With MACE-MPA-0 (machine-learned potential), we obtain for Ru2FeAl (Fm-3m) (+1.6% biaxial strain in the (110) plane) (remark: not the ground state) an average volume per atom of 13.7 Å³ per atom.
With r²SCAN, we obtain for PtNiTa (C2/m) (ε_biax = +2% in the (001) plane) a calculated band-gap energy of 0.00 eV.
Calculations on CrHf4CN4 (I4mm) with r²SCAN yield a total magnetic moment per atom of 0.31 μB/atom.
With GGA-PBEsol, we obtain for ScPt2Ni (I4/mmm) a heat of formation of -0.78 eV/atom.
Experimentally, unstrained NbC (Fm-3m) has a band gap of 0 eV (a metal, no gap). Calculations on rock-salt columbium carbide (ε_biax = +0.8% in the (110) plane) with PBEsol+DMFT yield a calculated band-gap energy of 0.00 eV.
With r²SCAN, we obtain for Al4IrNiLu2 (Amm2) an average volume per atom of 17.5 Å³ per atom.
With N12, we obtain for NbTaBa2O6 (P4/mmm) an average DOS within approximately ±0.2 eV of the Fermi level of 0.262 states/eV per atom.
Calculations on Fe2UGe2 (I4/mmm) with PET-OMat-S (machine-learned potential) yield an average volume per atom of 15.7 Å³ per atom.
With GGA-PBEsol, we obtain for InCoCa (Pnma) an average DOS within approximately ±0.4 eV of the Fermi level of 1.006 states/eV per atom.
Calculations on BiMn2Sb3 (Fmm2) (keeping the Ti2BiSb3 lattice) with r²SCAN yield an average DOS within approximately ±0.2 eV of the Fermi level of 0.511 states/eV per atom, a spin polarisation near the Fermi level of -23.80 % and a maximum local spin moment of 3.778 μ_B.
With r²SCAN+D3(BJ), we obtain for C10H24Cu2N4O8 (P-1) (at 8 GPa) (remark: not the ground state) a total magnetic moment per atom of 0.04 μB/atom.
With GGA-PBEsol, we obtain for Pd8SbP2 (C2/m) (ε_biax = -0.75% in the (100) plane) an average DOS within approximately ±0.4 eV of the Fermi level of 0.370 states/eV per atom, an E(ε) − E(0) of 1.412 meV atom⁻¹ and an average in-plane normal stress (+ tensile, − compressive) of -2.090 GPa.
Calculations on Ge3Sc2Se3Te3 (R3m) (at p = 4 GPa) with LDA yield an average DOS within approximately ±0.4 eV of the Fermi level of 0.245 states/eV per atom.
With LAK, we obtain for thortveitite-type Sc2Ge2O7 (C2/m) a heat of formation of -2.86 eV/atom.
With r²SCAN, we obtain for Zn2RbBr5 (C2) an average volume per atom of 32.9 Å³ per atom.
With r²SCAN, we obtain for ZnRu3Nb8 (P4/mmm) a bulk modulus K of 207 GPa.